| Compound | Symmetry | Theory | Remark | Highest optical phonon frequency at Γ [cm-1] | lab value |
|---|---|---|---|---|---|
| orthorhombic GeO$_{4}$Se | Pnma | r2SCAN+D4 | without LO-TO splitting | 914 | - |
| tetragonal GaSiSb | P4$_{1}$2$_{1}$2 | r2SCANh | without LO-TO splitting | 403 | - |
| monoclinic BiAsO$_{3}$ | Pc | r2SCAN+D4 | without LO-TO splitting | 740 | - |
| Ba2InUS6 | P21/c | r²SCAN | without LO-TO splitting | 341 | - |
| monoclinic NbTiBaKO$_{6}$ | Pm | r²SCAN | without LO-TO splitting | 846 | - |
| hexagonal HgSiO$_{3}$ | P6$_{3}$/m | r2SCAN0 | without LO-TO splitting | 1102 | - |
| monoclinic Cr$_{2}$P$_{2}$O$_{7}$ | C2/c | PBEsol+U | without LO-TO splitting | 1194 | - |
| trigonal Ti$_{12}$La$_{2}$Ba$_{9}$O$_{36}$ | P3m1 | r²SCAN | without LO-TO splitting | 801 | - |
| Bi2O2(TeO3) | Aem2 | r2SCAN+rVV10 | without LO-TO splitting | 766 | Bi2O2(TeO3) (Aem2): highest zone-centre phonon 762 cm⁻¹ (nanostructure, 20 nm, Raman) |
| orthorhombic TaMg$_{2}$N$_{3}$ | Cmc2$_{1}$ | r²SCAN | without LO-TO splitting | 860 | - |
| Mg3VS4 | Pm-3m | r2SCAN+rVV10 | without LO-TO splitting | 317 | - |
| rhombohedral Zr$_{6}$BeCl$_{12}$ | R$\bar{3}$ | r²SCAN | without LO-TO splitting | 708 | - |
| tetragonal NbZrMnK$_{5}$O$_{5}$F$_{6}$ | P$\bar{4}$2$_{1}$m | PBEsol+U | without LO-TO splitting | 845 | - |
| rhombohedral SnPb$_{3}$Ge$_{4}$Te$_{8}$ | R3m | r2SCAN+rVV10 | without LO-TO splitting | 151 | - |
| rhombohedral NbLiO$_{3}$ | R3 | HSE | without LO-TO splitting | 903 | NbLiO3 (R-3): highest zone-centre phonon 738 cm⁻¹ (powder, Raman scattering) |
| trigonal YTlO$_{3}$ | P$\bar{3}$c1 | r²SCAN | without LO-TO splitting | 582 | - |